At the DFT (r2SCAN) level, YHfSi in I4/mmm shows an average volume per atom of 22.4 Å3/atom.

At the r2SCAN+D4 level, Bi3GaTe3Cl6 in P31m (no spin) shows an average volume per atom of 34.2 Å3/atom.

At the hybrid DFT (HSE06) level, La2TlCl7 in R3 shows an average volume per atom of 34.6 Å3/atom.

At the DFT (r2SCAN) level, FeRbSe2 in C2/c shows an average volume per atom of 30.3 Å3/atom.

According to DFT (r2SCAN), Ni2Re2Ta3C3 in I4/mmm has an average volume per atom of 11.8 Å3/atom.

At the DFT (r2SCAN) level, Cs2PtBrCl3 in Amm2 shows an average volume per atom of 38.5 Å3/atom.

At the hybrid DFT (HSE06) level, alpha-CdSO4 shows an average volume per atom of 12.6 Å3/atom. In experiments on it, the volume is 12.12 Å³/atom (diffraction).

At the DFT-PBE level, Ti3Ga in Pm-3n shows an average volume per atom of 16.3 Å3/atom. Measurements on Ti3Ga (P63/mmc) find a volume of 16.54 Å³/atom (diffraction).

At the DFT (r2SCAN) level, La2YCu3O8 in P4/mmm shows an average volume per atom of 11.6 Å3/atom.

According to DFT (r2SCAN), Mn2WAl in Fm-3m has an average volume per atom of 14.3 Å3/atom.

According to DFT (r2SCAN), UPbBaO6 in Cmcm has an average volume per atom of 15.2 Å3/atom.

At the DFT (r2SCAN) level, Ta3Ba2RbO10 in I4mm shows an average volume per atom of 16.0 Å3/atom.

At the DFT (r2SCAN) level, BaN3Cl in P2_1/m shows an average volume per atom of 19.4 Å3/atom.

According to DFT-PBE, In5CuZr2 in I4/mmm has an average volume per atom of 21.2 Å3/atom.

At the DFT (r2SCAN) level, Cu3TiO4 in C2/m shows an average volume per atom of 11.8 Å3/atom.

At the DFT (r2SCAN) level, Pd2LaAs2 in P4/nmm shows an average volume per atom of 19.7 Å3/atom.

At the DFT (r2SCAN) level, GaRh2Na2As in P4mm shows an average volume per atom of 19.5 Å3/atom.

At the DFT (r2SCAN) level, V3LiN4 in Pnnm shows an average volume per atom of 8.3 Å3/atom.

According to DFT (r2SCAN), ZnNd2BaO5 in I4/mcm has an average volume per atom of 14.7 Å3/atom. Experimentally, it has a volume of 14.72 Å³/atom (diffraction).

At the r2SCAN+rVV10 level, Ru2Br3Cl12 in P-1 shows an average volume per atom of 27.9 Å3/atom.

According to DFT (r2SCAN), Fe3Si2O8 in P21/c has an average volume per atom of 10.9 Å3/atom.

According to vdW-DF-cx, BiCaKI6 in R3 has an average volume per atom of 44.5 Å3/atom.

At the DFT (r2SCAN) level, ZnNi2B in Cmcm shows an average volume per atom of 9.9 Å3/atom.

At the DFT (r2SCAN) level, ZnHgZr in P6_3/mmc shows an average volume per atom of 19.0 Å3/atom.

At the DFT (r2SCAN) level, Li2PdAs2 in P21/c shows an average volume per atom of 17.1 Å3/atom.

According to r2SCAN+U, Mn3O5 in P-1 has an average volume per atom of 10.7 Å3/atom.

At the r2SCAN+U level, NiSr3BaO5 in R3m shows an average volume per atom of 15.9 Å3/atom.

According to r2SCAN+rVV10, Ag(IO3)2 in P21/c has an average volume per atom of 17.5 Å3/atom.

At the DFT (r2SCAN) level, TiMgSrO4 in P4/nmm shows an average volume per atom of 12.0 Å3/atom.

At the DFT (r2SCAN) level, CaNiO3 in Pnma shows an average volume per atom of 11.0 Å3/atom.

According to DFT (r2SCAN), Fe3Al3O12B2 in P2_1/m has an average volume per atom of 9.7 Å3/atom.

According to DFT (r2SCAN), GaMgTh in I4/mmm has an average volume per atom of 24.4 Å3/atom.